First-principles data

r²SCAN predicts that HfHgCl<sub>6</sub> (space group R-3) (+4.5% [0001] uniaxial strain) has a calculated energy gap of 2.49 eV.
MVS gives ZnC<sub>2</sub>N<sub>2</sub>S<sub>2</sub> (space group C2/m) an effective mass of electrons of 1.08 mₑ.
HSE06 predicts that white tin (Sn) (+1% [001] uniaxial strain) has a calculated energy gap of 0.00 eV. Measurements on unstrained Sn (I41/amd) find a band gap of 0 eV (a metal, no gap).
PET-MAD-S 1.6 (machine-learned potential) predicts that Li<sub>2</sub>KF<sub>3</sub> (space group Immm) (ε<sub>biax</sub> = -1.6% in the (010) plane) has a min. optical phonon freq. at Γ (imag. as negative) of 135.4 cm⁻¹.
r²SCAN predicts that PbSr<sub>2</sub>O<sub>4</sub> (space group I4/mmm) has a volume per atom of 16.3 Å3/atom. Experiment gives PbSr2O4 (Pbam) a volume of 15.47 Å³/atom (diffraction).
mBEEF predicts that Zn<sub>2</sub>AgTi (space group Fm-3m) has a heat of formation of -0.10 eV/atom.
HSEsol gives Al<sub>5</sub>GaSbAs<sub>5</sub> (space group P3m1) an effective mass of electrons of 0.14 mₑ.
r²SCAN predicts that Ga<sub>3</sub>V<sub>2</sub>Ti (space group Cmmm) (+1.2% [010] uniaxial strain) has a volume per atom of 14.3 Å3/atom.
HISS predicts that RhNaRb<sub>2</sub>I<sub>4</sub>Br<sub>2</sub> (space group C2/m) (pressure: 1 GPa) has a calculated smallest direct gap of 2.703 eV.
PBEsol predicts that Cu<sub>4</sub>PtIr<sub>3</sub> (space group P4/mmm) has a mean density of states in a window of roughly ±0.2 eV centred on E<sub>F</sub> of 1.365 states/eV per atom, an isotropic shear modulus μ (Hill approximation) of 78.36 GPa, an aggregate Young's modulus Y (VRH) of 213.1 GPa, an elastic stiffness c11 of 392.9 GPa, an elastic stiffness c12 of 193.8 GPa and an elastic stiffness c13 of 220.7 GPa.
rSCAN predicts that InZn<sub>2</sub>Hf<sub>3</sub> (space group P4/mmm) ([001] axis strained by +1%, remaining dimensions unchanged) has a mean density of states in a window of roughly ±0.2 eV centred on E<sub>F</sub> of 0.724 states/eV per atom.
PBEsol predicts that BiCdCaNa (space group F-43m) has an isotropic shear modulus μ (Hill approximation) of 20.61 GPa, an aggregate Young's modulus Y (VRH) of 50.87 GPa, an elastic stiffness c11 of 56.87 GPa, an elastic stiffness c12 of 19.37 GPa, an elastic stiffness c44 of 21.96 GPa and a ν (Hill average) of 0.234.